Calculated properties

When SiGe₂C in #115 (uniaxial [100] strain of +1%) is calculated with DFT (PBEsol), the volume is 16 Å³ per atom.
We ran PBE+D3 on zincblende MgS and found that its volume is 23 Å³ per atom. Measurements on MgS (Fm-3m) find a volume of 17.61 Å³/atom (diffraction).
We ran SevenNet-0 (machine-learned potential) on Sr₂CeWS₆ in #123 and found that its volume is 26 Å³ per atom.
We ran PET-OMAD-S (machine-learned potential) on Ni2Cu3 in C2/m (-1.5% biaxial strain in the (001) plane) and found that its volume is 11 Å³ per atom.
We ran DFT-LDA on Co3Ni3Cd2C2 in P4mm (+1% biaxial strain in the (110) plane) (remark: doubtful) and found that its volume is 11 Å³ per atom.
We ran vdW-DF-cx on rhombohedral BaTiO₃ in #160 (uniaxial [0001] strain of -1%) and found that its volume is 13 Å³ per atom. When unstrained BaTiO3 (R3m) is measured, the volume is 12.84 Å³/atom (diffraction).
When beta-quartz SiO₂ is calculated with PET-OMAD-S+D3(BJ) (machine-learned potential), the volume is 14 Å³ per atom. Measurements on it find a volume of 13.23 Å³/atom (diffraction).
We ran PW91 on Na3SI in R3m and found that its volume is 30 Å³ per atom.
When Zn₂HfSiO₆ in #146 is calculated with SevenNet-0 (machine-learned potential), the volume is 10 Å³ per atom.
We ran PBE+D3 on LiCuS in #194 (ε_biax = +1% in the (0001) plane) and found that its volume is 15 Å³ per atom.
When Zn₂AsBr in #166 is calculated with DFT (PBE), the volume is 21 Å³ per atom.
When PtAu in #187 is calculated with DFT (r2SCAN), the volume is 16 Å³ per atom.
When ordered Hf₁.₅Ti₀.₅N in #38 (uniaxial [001] strain of -1.2%) is calculated with DFT (PBEsol), the volume is 14 Å³ per atom.
We ran DFT (PBEsol) on D022 TaAl₃ and found that its volume is 16 Å³ per atom. Experimentally, TaAl3 (I4/mmm) has a volume of 15.75 Å³/atom (293 K, diffraction).
We ran DFT (PBEsol) on ordered Ta₀.₅Nb₀.₅P in #44 and found that its volume is 16 Å³ per atom.
We ran DFT (PBE) on In2AlP2Sb in I-4m2 (+1.5% biaxial strain in the (001) plane) and found that its volume is 28 Å³ per atom.